Computed values

[PBE] CoCu intermetallic [R3̄m, no. 166], (112̄0) slab, thickness t = 6.1 Å: workfunction = 3.88 eV
[r²SCAN] WSiC₂ [P3m1, no. 156], (112̄0) slab, thickness t = 7.7 Å: workfunction = 4.59 eV
[PBE] Bi₃SbTe₆, iodine replacing tellurium (site 3 of 6) in a sheet, 1/12 substitution: workfunction = 4.20 eV
[PBEsol] KTiS2 [R-3m], (11-20) surface, 7.3 Å film: workfunction = 3.00 eV
[PBE] Ti3Pb [P63/mmc], (0001) surface, 7.1 Å film: workfunction = 4.23 eV
[PBEsol] rock-salt indium nitride, (001) slab, thickness t = 14.0 Å: workfunction = 4.33 eV
[PBEsol] ordered Zr₀.₅Ti₀.₅N [P4/mmm, no. 123], (110) slab, thickness t = 8.8 Å: workfunction = 2.38 eV
[SCAN] tungsten disilicide, (001) surface slab, about 12 Å thick, with arsenic in place of the outermost silicon: workfunction = 5.02 eV
[r²SCAN] palladium monosilicide [P2₁3, no. 198], (001) slab, thickness t = 7.3 Å: workfunction = 4.59 eV
[PBE] breithauptite (nickel antimonide), (101̄0) slab, thickness t = 3.4 Å: workfunction = 4.86 eV
[PBE] Ge₄H, two-dimensional (2D) nanosheet, bromine replacing the outermost hydrogen: workfunction = 5.38 eV
[WC] tungsten phosphide, (100) surface slab, about 8 Å thick, with bismuth in place of the outermost phosphorus: workfunction = 4.50 eV
[r²SCAN] vulcanite CuTe [Pmmn], sheet, 2 layers: workfunction = 4.66 eV
[PBE] Ti₂CN [P4/mmm, no. 123], (110) slab, thickness t = 8.5 Å: workfunction = 3.46 eV
[PBEsol] HfNbCN [R3m], (11-20) surface, 4.8 Å film: workfunction = 3.45 eV
[PBE+D3(BJ)] lanthanum tritelluride [Cmcm, no. 63], two-dimensional (2D) nanosheet, 1L: workfunction = 4.97 eV; vs measured: LaTe3 (Cmcm): work function = 4.7 eV (film, 20 nm, (010) face, Kelvin probe force microscopy immediately after exfoliation)
[PBE] BaAl4 [I4/mmm], (100) surface, 9.1 Å film: workfunction = 3.47 eV
[MS2] 1T-nickel ditelluride, (101̄1) slab, thickness t = 11.1 Å: workfunction = 4.95 eV; vs measured: NiTe2 (P-3m1): work function = 4.5 eV (single crystal, (0001) face, 300 K, low-energy cutoff in two-photon photoemission)
[PBE] rock-salt scandium bismuthide, (001) slab, thickness t = 15.0 Å: workfunction = 4.12 eV
[PBE] ordered W₀.₅Mo₀.₅S₂, chlorine replacing sulfur (next to 1 Mo and 2 W) in a sheet, 1/24 substitution (remark: doubtful): workfunction = 3.79 eV
[PBEsol] rhodium telluride (Rh₃Te₄) [C2/m, no. 12], (001) slab, thickness t = 11.9 Å: workfunction = 4.77 eV
[r²SCAN] ordered W₀.₅Mo₀.₅Si₂, (100) surface slab, ~8 Å slab cut parallel to the {001} planes of the tetragonal parent structure: workfunction = 4.60 eV
[PBE] C54 TiSi2 [Fddd], (001) surface, 8.6 Å film: workfunction = 3.68 eV; vs measured: TiSi2 (Fddd): work function = 3.95 eV
[rev-vdW-DF2] arsenic [Cmce, no. 64], two-dimensional (2D) nanosheet, layer count 5 (remark: doubtful): workfunction = 4.52 eV; vs measured: As (R-3m): work function = 3.75 eV (polycrystal, not well substantiated, photoelectric)